Calculated properties

* Nb2SiC (P63/mmc, no. 194), +2% biaxial strain in the (0001) plane: GGA-PBEsol volume 13.9 Å³/atom
* Ca2CrSbO6 (C2/m): MACE-MPA-0+D3(BJ) (machine-learned potential) isotropic shear modulus μ (Hill approximation) 75.99 GPa, Young's modulus (Voigt–Reuss–Hill average) 197.3 GPa, Poisson's ratio (Voigt–Reuss–Hill average) 0.298, polycrystalline longitudinal sound velocity 7.328 km s⁻¹, isotropic aggregate V_S 3.931 km s⁻¹, elastic Debye temperature θ_D 573.8 K
* InGa3Al3As7 (R3m, no. 160), -1.5% biaxial strain in the (0001) plane: GGA-PBEsol effective mass of electrons 0.05 mₑ
* NiMo2Si2 (C2/m), -1% uniaxial strain along [001]: PET-OMat-S (machine-learned potential) volume 13.4 Å³/atom
* Ta5Nb2 (I4/mmm, no. 139): rSCAN density of electronic states g(E) within roughly 0.2 eV on either side of the Fermi level 1.329 states/eV per atom
* ZrNbMo2Cr4C4 (I4mm, no. 107), at 7.5 GPa: GGA-PBEsol density of electronic states g(E) within roughly 0.4 eV on either side of the Fermi level 0.601 states/eV per atom
* SbNO (I212121): LDA (remark: doubtful: it relaxed to a cell whose proportions differ from the given one's by over 8%) calculated direct gap E_g,dir 1.277 eV
* rock-salt ScN (Fm-3m, no. 225): GGA-PBEsol (remark: without LO-TO splitting) highest optical phonon frequency at Γ 304 1/cm [experiment: ScN (Fm-3m): highest zone-centre phonon 340.7 cm⁻¹ (film, spectroscopic ellipsometry)]